Computed values

[PBEsol] rhombohedral magnesium cyanamide (R3̄m) (remark: without LO-TO splitting): highest optical phonon frequency at Γ = 2145 1/cm
[HSE06] TaAlW2 (Fm-3m): computed energy band gap = 0.0 eV
[WC] tetragonal Ga₃MgCa (I4̄m2): heat of formation = -0.4 eV/atom
[PET-MAD-S 1.6+D3(BJ) (machine-learned potential)] trigonal lithium hexafluorozirconate (P3̄1m): directionally averaged lattice thermal conductivity κ_L at room temperature = 4.179 W m-1 K-1, 300 K lattice thermal conductivity (LTC) transverse to the c axis = 3.857 W m-1 K-1, κ_ph ∥ c at room temperature = 4.825 W m-1 K-1, direction-averaged lattice contribution to the thermal conductivity at room temperature with every element isotopically pure = 4.200 W m-1 K-1
[vdW-DF3-opt1] tetragonal silver aluminum telluride (P4₂/m): heat of formation = -0.2 eV/atom
[r2SCAN-L] tetragonal Ni₄Hf (I4/m): heat of formation = -0.3 eV/atom
[WC] L12 Ir₃Ti (Pm3̄m), (111) biaxial strain, ε = -1%: density of states within about 0.2 eV of the Fermi energy = 0.667 states/eV per atom, average electron speed at the Fermi level = 4.919 10⁵ m/s
[PET-MAD-S 1.6+D3(BJ) (machine-learned potential)] tetragonal Ag₂Ba₂SeTeBr₂ (P4mm): atomic volume = 29 Å³/atom
[PBEsol] monoclinic AlB₃NAs₃ (Pm) (remark: without LO-TO splitting): highest optical phonon frequency at Γ = 965 1/cm
[LDA] ZnCN2 (R-3m): computed energy band gap = 1.9 eV; vs measured: ZnCN2 (I-42d): band gap 4.32 eV (indirect gap)
[PET-OMat-S (machine-learned potential)] Ta10NiIr (P-1): atomic volume = 17 Å³/atom
[HSE06+D3(BJ)] trigonal SnIn₂MgO₆ (P3̄m1): computed minimum direct band gap = 1.442 eV
[PET-OMat-S (machine-learned potential)] cubic CuLi₂P (F4̄3m): heat of formation = -0.5 eV/atom
[AM05] monoclinic Ag₂NaKC₄N₄ (P2/m), external pressure of 4 GPa: atomic volume = 16 Å³/atom
[r2SCAN] tetragonal ZnBeGe₂N₄ (I4̄), external pressure of 3 GPa: relative volume change = -1.470 %
[PET-OMAD-S+D3(BJ) (machine-learned potential)] orthorhombic Ga₃InN₄ (Amm2): heat of formation = -0.5 eV/atom